{"compound": "Hf3ZrO8", "space_group": "P-4m2", "system": "-2.4% biaxial strain in the (001) plane", "method": "DFT-PBE", "strain energy [meV per atom]": 24.19, "average in-plane stress (tensile positive) [GPa]": -14.41}
{"compound": "MgScS₂I", "space_group": "No. 119", "system": "under biaxial strain of +1.5% in the (001) plane", "method": "PBE0", "calculated energy band gap [eV]": 3.8}
{"compound": "AlPb", "space_group": "No. 12", "method": "DFT-PBEsol", "DOS near E_F (about ±0.2 eV) [states/eV per atom]": 0.439, "mean carrier speed at the Fermi energy [10⁵ m/s]": 11.17}
{"compound": "KCuH₂O₂", "space_group": "No. 5", "method": "DFT-PBEsol", "conduction-band effective mass [m₀]": 0.88}
{"compound": "ordered Ga₀.₅Al₀.₅N", "space_group": "No. 31", "system": "under biaxial strain of +0.8% in the (001) plane", "method": "DFT-r2SCAN", "calculated energy band gap [eV]": 3.3}
{"compound": "B2 ScCd", "space_group": "No. 221", "method": "DFT-r2SCAN", "atomic volume [Å^3/atom]": 22}
{"compound": "ScAlN2", "space_group": "P3m1", "system": "on the lattice of InAlN2", "method": "DFT-PBE", "remark": "without LO-TO splitting", "maximum zone-center phonon frequency (no LO-TO splitting) [cm^-1]": 616}
{"compound": "Hf8Al2C3N3", "space_group": "P3m1", "method": "DFT (LDA)", "remark": "doubtful: it includes the strain energy of another functional's geometry", "enthalpy of formation [eV/atom]": -1.3}
{"compound": "VCrB₇C", "space_group": "No. 6", "system": "under biaxial strain of +2.25% in the (001) plane", "method": "MACE-MPA-0 (machine-learned potential)", "atomic volume [Å^3/atom]": 8}
{"compound": "hexagonal rhenium diboride", "method": "PET-OMat-S (machine-learned potential)", "enthalpy of formation [eV/atom]": -0.4}
{"compound": "YTi2NbO8", "space_group": "I-4", "method": "DFT-r2SCAN", "directional harmonic mean hole mass ⟨1/m_h*⟩⁻¹ [m₀]": 1.919}
{"compound": "L12 lanthanum tristannide", "method": "PET-MAD-S 1.6 (machine-learned potential)", "bulk modulus K [GPa]": 48, "observed": "bulk modulus = 51.5 GPa (295 K, from elastic constants of the neutron phonon dispersion)"}
{"compound": "La₂MnSnO₆", "space_group": "No. 12", "method": "DFT-PBEsol", "conduction-band effective mass [m₀]": 0.52}
{"compound": "BaMgHfZrO₆", "space_group": "No. 47", "method": "DFT-PBE", "calculated lowest direct bandgap [eV]": 1.942}
{"compound": "PtNi₃GeSi", "space_group": "No. 156", "method": "DFT-PBEsol", "enthalpy of formation [eV/atom]": -0.4}
{"compound": "Li₂TaNbO₆", "space_group": "No. 225", "method": "MACE-MPA-0 (machine-learned potential)", "atomic volume [Å^3/atom]": 13}